At the MACE-MPA-0+D3(BJ) (machine-learned potential) level, orthorhombic YGaAl$_2$N$_4$ [Pmm2] shows a V/N of 12.3 Å³/atom. At the optB88-vdW level, Zr3S2Se4 [P-3m1] shows a V/N of 24.8 Å³/atom. At the SevenNet-0 (machine-learned potential) level, hexagonal BaPdO$_3$ [P6$_3$mc] shows a V/N of 15.9 Å³/atom. At the PBEsol level, cubic ZrNb [Pm$\bar{3}$m] shows a V/N of 19.5 Å³/atom. At the r2SCAN level, HfCoAl5 [P4/mmm] shows a V/N of 15.8 Å³/atom. At the PBEsol level, tetragonal Y$_2$RuSi$_2$ [P4/mbm] shows a V/N of 18.6 Å³/atom. As measured, NaInS2 (R-3m) has a volume of 20.76 Å³/atom (diffraction). At the PET-OMat-S (machine-learned potential) level, trigonal NaInS$_2$ [P3m1] shows a V/N of 23.8 Å³/atom. According to revTPSS, tetragonal Hf$_2$Zr$_2$CN$_3$ [P4mm] has a V/N of 12.0 Å³/atom. According to PBEsol, InGa2AlAs4 [Pmm2] (+0.8% biaxial strain in the (100) plane) has a V/N of 24.3 Å³/atom. At the MACE-MPA-0 (machine-learned potential) level, cubic ZrRuNiGa [F$\bar{4}$3m] shows a V/N of 15.1 Å³/atom. According to r2SCAN+SOC, monoclinic ordered CdS$_{0.25}$Te$_{0.75}$ [Cm] has a V/N of 32.5 Å³/atom. At the HSE06 level, tetragonal Ca$_8$SnGeP$_2$ [I4/mmm] (at 3 GPa) shows a V/N of 28.0 Å³/atom. According to SevenNet-l3i5 (machine-learned potential), orthorhombic ZrRuCuZn [Pmmm] (remark: doubtful: it relaxed to a cell whose proportions differ from the given one's by over 8%) has a V/N of 15.7 Å³/atom. According to SG4, rhombohedral ordered Ga$_{0.4}$Al$_{0.6}$As [R3m] has a V/N of 22.7 Å³/atom. At the PBEsol level, tetragonal Cd$_2$MgSTe$_2$ [I$\bar{4}$m2] shows a V/N of 30.5 Å³/atom. At the r2SCAN level, trigonal Hg$_3$SSe$_2$ [P3m1] shows a V/N of 28.5 Å³/atom. In experiments on unstrained TaS2 (Fmm2), the volume is 35.06 Å³/atom (diffraction). At the rVV10 level, rhombohedral tantalum disulfide [R$\bar{3}$m] (under biaxial strain of -2.4% in the (0001) plane) shows a V/N of 19.6 Å³/atom. According to HSE06, rhombohedral InGa$_2$BAs$_4$ [R3m] has a V/N of 21.9 Å³/atom. According to Stillinger-Weber (force field), trigonal ordered CdSe$_{0.5}$S$_{0.5}$ [P3m1] has a V/N of 26.2 Å³/atom. In the lab, MgCuSb (F-43m) shows a volume of 19.55 Å³/atom (diffraction). At the HSE06 level, half-Heusler MgCuSb [F-43m] shows a V/N of 19.9 Å³/atom. At the r2SCAN level, orthorhombic PtLi$_3$ [Pmmm] shows a V/N of 14.5 Å³/atom. At the PBEsol level, orthorhombic MgHF [I2$_1$2$_1$2$_1$] shows a V/N of 25.3 Å³/atom. According to MACE-MPA-0 (machine-learned potential), CsNaPdH2 [I4mm] (-1.5% biaxial strain in the (001) plane) has a V/N of 22.2 Å³/atom. Experiment gives Ni (Fm-3m) a volume of 10.94 Å³/atom (diffraction). According to r2SCAN+rVV10, cubic nickel [Pm$\bar{3}$n] has a V/N of 10.6 Å³/atom. According to r2SCAN, B4PAs2Sb [Pmm2] (+0.5% biaxial strain in the (100) plane) has a V/N of 14.3 Å³/atom. According to PBEsol, cadmium silicon phosphide chalcopyrite has a V/N of 20.9 Å³/atom. According to LC-ωPBE+SOC, tetragonal HfTiN$_2$S [I4mm] (under biaxial strain of +0.5% in the (001) plane) has a V/N of 18.1 Å³/atom. At the r2SCAN+rVV10 level, LaCoAl5 [P4/mmm] (at 3 GPa) shows a V/N of 17.7 Å³/atom. At the r2SCAN level, tetragonal La$_2$Rh$_4$CoNiB$_2$ [I4/mmm] shows a V/N of 14.8 Å³/atom. Experiment gives NiSi2 (Fm-3m) a volume of 13.17 Å³/atom (diffraction). According to r2SCAN+rVV10, CaF2-type nickel disilicide has a V/N of 12.9 Å³/atom. According to r2SCAN, hexagonal Hf$_3$CuAl$_3$Si$_2$ [P$\bar{6}$2m] has a V/N of 16.1 Å³/atom. Experimentally, SrAl2O4 (P21) has a volume of 13.71 Å³/atom (diffraction). At the r2SCAN level, monoclinic strontium aluminate [C2] shows a V/N of 13.8 Å³/atom.